At the HSE06@PBE level, In2SeS (P3m1) shows a theoretical energy gap of 1.16 eV.
At the PBE+D3(BJ) level, a sheet of TaTe2 (P63/mmc) (2 layers) shows a cleavage energy of 0.71 J/m2.
According to rigid-ion Morse (force field), BaSrTiO4 (I4mm) (remark: without LO-TO splitting) has a highest phonon wavenumber at q = 0 (without LO–TO splitting) of 656 1/cm.
At the PET-MAD-S 1.6 (machine-learned potential) level, Cs2AgInCl4F2 (I4/mmm) shows a mean atomic volume of 25.9 A^3/atom.
At the r2SCAN+D3(BJ) level, a free-standing 2D crystal of BiSbTe3 (P2/m) (2 layers) shows a theoretical min. direct gap of 0.730 eV.
At the GGA-PBE level, a neutral O vacancy (site 11 of 12) in ScAlGa6O12 (P1) (40-atom cell) shows a mean radial displacement of the defect's first coordination shell (positive outward) of -0.049 Å and a maximum host-atom displacement of 0.390 Å.
According to GGA-PBE, GaSc2N3(10-10) (P-3m1) (8.2 Å film) has an E_vac − E_VBM of 4.25 eV.
When Sb4S3Se3 (alloy, Pnma) is measured, the band gap is 1.33 eV (nanostructure, optical absorption). At the PBE0@PBE level, a sheet of Sb4S3Se3 (Pmn21) (1 layer) shows a theoretical energy gap of 2.32 eV.